{"formula": "Ti5Co", "sg": "P4/mmm", "xc": "DFT (PBEsol)", "formation energy from the elements [eV per atom]": -0.13}
{"formula": "AuIn4", "sg": "I41/a", "case": "on the lattice of AuSn4", "xc": "r2SCAN meta-GGA", "mean nearest-neighbor separation [Å]": 2.891, "mean distance between the indium site and the 11 closest atoms [Å]": 3.336}
{"formula": "orthorhombic Pb₃O₄ (red lead)", "sg": "Pbam, no. 55", "xc": "DFT-LDA", "directionally averaged hole effective mass (harmonic mean) [m0]": 0.765}
{"formula": "C14H14Cl2N2O4Pt", "sg": "C2/c", "case": "at 6 GPa", "xc": "PET-OMat-S+D3(BJ) (machine-learned potential)", "mean atomic volume [A^3/atom]": 8.7, "expt.": "C14H14Cl2N2O4Pt (C2/c) at ambient pressure: volume 10.99 Å³/atom (150 K, diffraction)"}